Calculated properties

Compound, Space group, System, Theory, Remark, Result, experimental value
HfZrNb2S8, C2/m, "Br substituting for S (site 1 of 4), 1 in 16", r²SCAN+D3(BJ), -, lattice constant a 24.39 Å; lattice constant b 3.561 Å; lattice constant c 6.168 Å; mean distance from the doped site to its 3 nearest neighbours 2.810 Å; change in volume per atom 3.213 %, -
BeAg2GeS4, I-4, "Bi_Ge, 1 in 4", r2SCAN, -, lattice constant a 5.686 Å; lattice constant c 10.10 Å; mean distance from the doped site to its 4 nearest neighbours 2.597 Å; change in volume per atom 3.297 %, -
silver copper aluminum sulfide AgCuAl2S4, I-42m, "Co_Al, 1 in 8", r2SCAN, -, lattice constant a 5.306 Å; lattice constant c 11.16 Å; mean distance from the doped site to its 4 nearest neighbours 2.274 Å; change in volume per atom -0.295 %, -
SrYSe2F, P4/nmm, -, HSE06, -, lattice constant a 4.101 Å; lattice constant c 14.47 Å; density 4.825 g/cm³; mean distance to the nearest neighbour 2.621 Å; shortest distance between two atoms 2.490 Å, -
Au4Cu3Zn, C2/m, "Pd substituting for Cu (next to 8 Au and 4 Zn), 1 in 12", PBEsol, -, lattice constant a 5.619 Å; lattice constant b 5.624 Å; lattice constant c 7.898 Å; mean distance from the doped site to its 12 nearest neighbours 2.775 Å; change in volume per atom 0.784 %, -
Ti3RhZn2 intermetallic, P4mm, "Cd_Zn (next to 1 Rh, 9 Ti and 4 Zn), 1 in 8", r2SCAN, -, lattice constant a 3.164 Å; lattice constant c 9.275 Å; mean distance from the doped site to its 14 nearest neighbours 2.959 Å; change in volume per atom 1.764 %, -
Ti3VMn4 intermetallic, P4/mmm, -, PBEsol, -, lattice constant a 2.909 Å; lattice constant c 11.68 Å; density 6.961 g/cm³; mean distance to the nearest neighbour 2.506 Å; mean distance from V to its 8 nearest neighbours 2.474 Å, -
scandium hafnium zirconium nitride ScHfZr2N4, P2/m, -, r2SCAN, -, lattice constant a 5.556 Å; lattice constant b 3.213 Å; lattice constant c 5.581 Å, -
lead selenide PbSe2, I4/mcm, "Sn_Se, 6.25% Sn", r2SCAN, -, lattice constant a 6.512 Å; lattice constant c 7.803 Å; mean distance from the doped site to its nearest neighbour 2.574 Å; change in volume per atom 1.048 %, -
RuRh5Ni2 intermetallic, I4/mmm, -, r2SCAN, -, lattice constant a 5.316 Å; lattice constant c 7.445 Å, -
cesium mercury indium selenide CsHg2InSe4, I222, "S_Se, 1 in 16", HSE06, -, lattice constant a 6.877 Å; lattice constant b 8.668 Å; lattice constant c 9.608 Å; mean distance from the doped site to its 2 nearest neighbours 2.420 Å; change in volume per atom -0.544 %, -
InGaN2, Pc, "C substituting for N (site 3 of 4), 1 in 16", r2SCAN, -, lattice constant a 6.464 Å; lattice constant b 5.812 Å; lattice constant c 6.405 Å; mean distance from the doped site to its 4 nearest neighbours 2.083 Å; change in volume per atom 0.629 %, -
InGa5AsSb5, P3m1, -, r2SCAN, -, lattice constant a 4.336 Å; lattice constant c 21.27 Å, -
2H-NbSe2, P63/mmc, -, r²SCAN+D3(BJ), -, lattice constant a 3.460 Å; lattice constant c 12.56 Å, a = 3.445 Å (powder X-ray diffraction)
mercury zinc telluride HgZn5Te6, R3, -, r2SCAN, -, lattice constant a 7.558 Å; lattice constant c 21.56 Å, -
Ga3PAs2, C2, -, r2SCAN, -, lattice constant a 12.50 Å; lattice constant b 5.589 Å; lattice constant c 7.916 Å; density 4.938 g/cm³; mean distance to the nearest neighbour 2.399 Å; β of the conventional cell 108.4 °, -
beryllium oxide BeO, Pm-3n, "F_O, 1 in 24", r2SCAN, -, lattice constant a 4.663 Å; mean distance from the doped site to its 4 nearest neighbours 1.816 Å; change in volume per atom 1.361 %, -
hafnium selenide HfSe3, P2_1/m, "W_Se (site 1 of 3), 1 in 24", r²SCAN+D3(BJ), -, lattice constant a 5.314 Å; lattice constant b 3.693 Å; lattice constant c 9.275 Å; mean distance from the doped site to its nearest neighbour 2.522 Å; change in volume per atom -3.579 %, -
AgGaO2, Pna21, "Ge substituting for Ga, 1 in 8", r2SCAN, -, lattice constant a 5.538 Å; lattice constant b 7.188 Å; lattice constant c 5.512 Å; mean distance from the doped site to its 4 nearest neighbours 1.765 Å; change in volume per atom 0.644 %, -
Ga2BP2As, I-4m2, -, r2SCAN, -, lattice constant a 3.654 Å; lattice constant c 16.07 Å; density 4.444 g/cm³; mean distance to the nearest neighbour 2.228 Å; mean distance from As to its 4 nearest neighbours 2.375 Å, -
Li2ThAs2, P-3m1, -, r2SCAN, -, lattice constant a 4.307 Å; lattice constant c 6.971 Å, -
CaPd4Bi2 intermetallic, P4_2/mnm, -, r2SCAN, -, lattice constant a 8.143 Å; lattice constant c 4.379 Å, -
MnCoNi2, I4/mmm, -, PBEsol, -, lattice constant a 3.458 Å; lattice constant c 7.111 Å; density 9.034 g/cm³; mean distance to the nearest neighbour 2.445 Å; shortest distance between two atoms 2.445 Å, -
cadmium gallium tin oxide CdGa2SnO6, C2/c, "Bi_Sn, 1 in 4", r2SCAN, -, lattice constant a 10.90 Å; lattice constant b 9.296 Å; lattice constant c 5.979 Å; mean distance from the doped site to its 6 nearest neighbours 2.243 Å; change in volume per atom 1.661 %, -
CuGe3As4, Pmn21, -, r2SCAN, "doubtful: the k-mesh, or the interpolation on it, may be too coarse", lattice constant a 8.407 Å; lattice constant b 6.645 Å; lattice constant c 6.438 Å, -
yttrium platinum selenide Y5PtSe4, Fmmm, "Te_Se (site 1 of 2), 1 in 12", r2SCAN, -, lattice constant a 5.762 Å; lattice constant b 5.769 Å; lattice constant c 29.60 Å; mean distance from the doped site to its 6 nearest neighbours 3.022 Å; change in volume per atom 1.556 %, -
Mo3S2SeTe3, Cm, "In_Mo (next to 1 S, 2 Se and 3 Te), 1 in 15", r²SCAN+rVV10, -, lattice constant a 13.62 Å; lattice constant b 3.417 Å; lattice constant c 10.84 Å; mean distance from the doped site to its 6 nearest neighbours 2.780 Å; change in volume per atom 2.203 %, -
Pd2AgCuIn intermetallic, R3m, -, r2SCAN, -, lattice constant a 2.926 Å; lattice constant c 32.66 Å; density 10.27 g/cm³; mean distance to the nearest neighbour 2.729 Å; shortest distance between two atoms 2.682 Å, -
wurtzite CdO, -, -, HSE06, -, lattice constant a 3.647 Å; lattice constant c 5.731 Å; density 6.458 g/cm³; mean distance to the nearest neighbour 2.202 Å; mean distance from O to its 4 nearest neighbours 2.207 Å, "CdO (cubic, Fm-3m): density = 8150 kg/m³ (298 K)"
UScS3, Cmcm, "Sb substituting for S (site 1 of 2), 5.56% Sb", PBEsol, -, lattice constant a 3.674 Å; lattice constant b 12.07 Å; lattice constant c 9.019 Å; mean distance from the doped site to its 4 nearest neighbours 2.890 Å; change in volume per atom 1.907 %, -
Co2AlSi2, P-3m1, "Na substituting for Si, 25% Na", r2SCAN, -, lattice constant a 3.891 Å; lattice constant c 5.486 Å; mean distance from the doped site to its 11 nearest neighbours 3.203 Å; change in volume per atom 19.56 %, -
RhCu2In, P4/mmm, -, r2SCAN, -, lattice constant a 3.792 Å; lattice constant c 3.946 Å, -